According to r²SCAN+rVV10, Au2Ir2Te5 (R3m) has a heat of formation of -0.1 eV/atom. At the r²SCAN level, Al2CoMn (#123) shows a volume of 12 A^3/atom. According to GGA-PBEsol, Y2CoN2 (I4/mmm) has a modulus of elasticity in shear of 91 GPa and an elastic modulus of 229 GPa. According to r²SCAN, GaCo3Sc3Ge2 (#189) has a magnetization M of 0.0 Bohr magnetons per atom. According to r²SCAN+rVV10, VOSe (#12) has a heat of formation of -1.7 eV/atom. At the r²SCAN level, Ni2ScLi3 (#2) shows a heat of formation of -0.2 eV/atom. According to r²SCAN, Y2Ge (#140) has a volume of 26 A^3/atom. According to r²SCAN+U+rVV10, CuCoO5As (#58) has a volume of 13 A^3/atom. According to r²SCAN, TiFe2CdAg4O8 (#12) has a density of 6.58 g/cc and a cohesive energy of the solid of 4.42 eV/atom. According to r²SCAN, FeRe2B6 (#194) has a heat of formation of -0.3 eV/atom. According to r²SCAN+rVV10, ZrSi2S6 (#14) has a volume of 23 A^3/atom. According to r²SCAN, an AlTi2N MAX phase(10-11) slab has an electron work function of 4.2 eV. According to HSE, AlBO2 (#59) has a calculated bandgap of 2.6 eV. According to r²SCAN, NbLi3O3 (#146) (non-spin-polarized) has a volume of 9 A^3/atom. According to r²SCAN+rVV10, MoNb2Te4 (#1) has a heat of formation of -0.4 eV/atom. According to r²SCAN, Ag4Ba2O3 (#63) has a heat of formation of -1.3 eV/atom. At the r²SCAN+rVV10 level, AlLaGeS5 (#14) shows a magnetization M of 0.0 Bohr magnetons per atom. According to r²SCAN, PdHfO4 (Pca21) has a heat of formation of -2.1 eV/atom. At the r²SCAN+rVV10 level, KCs2As (#194) shows a heat of formation of -0.5 eV/atom. According to r²SCAN+rVV10, SiSe3 (#14) has a density of 3.76 g/cc, a formation energy ΔEcp relative to the most competing phases of 52 meV/atom and a cohesive energy of the solid of 3.56 eV/atom. At the r²SCAN+U level, NiLuO2 (#11) (remark: the magnetic order is undecided) shows a magnetization M of 0.2 Bohr magnetons per atom. At the r²SCAN level, an Al2MnLi(110) slab (#225) shows a surface formation energy of 1.2 J/m^2. At the r²SCAN level, Ga5ScAs (#7) shows a heat of formation of -0.4 eV/atom. According to r²SCAN+rVV10, FeSc2TaS6 (P21/m) has a magnetization M of 0.0 Bohr magnetons per atom. At the r²SCAN level, Mn2SiC (#194) shows a density of 5.88 g/cc, a formation energy ΔEcp relative to the most competing phases of 134 meV/atom, a cohesive energy of the solid of 4.81 eV/atom and a D(EF) of 0.03 per eV per atom. At the r²SCAN+U level, MoMn2MgO6 (#148) shows a density of 4.91 g/cc and a formation energy ΔEcp relative to the most competing phases of 43 meV/atom. According to r²SCAN+rVV10, metaboric acid (#33) has a volume of 7 A^3/atom. As measured, HBO2 (P21/c) has a volume of 8.88 Å³/atom (diffraction). According to r²SCAN, GaLuO (#14) has a density of 9.04 g/cc, a formation energy ΔEcp relative to the most competing phases of 72 meV/atom and a D(EF) of 0.13 per eV per atom. According to r²SCAN, Ni8Mn7TiSb8 (#216) has a largest atomic magnetic moment of 3.93 μ_B, a magnetization of 0.83 T, a magnitude of the spin polarisation of the Fermi-level density of states of 76 % and an energetic preference for ferromagnetism over the lowest-lying alternative ordering of 53 meV per magnetic atom. According to r²SCAN+U, VFeO3 (#5) has a density of 5.06 g/cc and a formation energy ΔEcp relative to the most competing phases of 20 meV/atom. According to r²SCAN+U, rhombohedral perovskite CuLaO3 has a volume of 12 A^3/atom. Measurements on it find a volume of 11.54 Å³/atom (diffraction). According to r²SCAN+rVV10, AlNiSb (#129) has a density of 6.76 g/cc, a formation energy ΔEcp relative to the most competing phases of 236 meV/atom, a cohesive energy of the solid of 4.03 eV/atom and a D(EF) of 0.29 per eV per atom.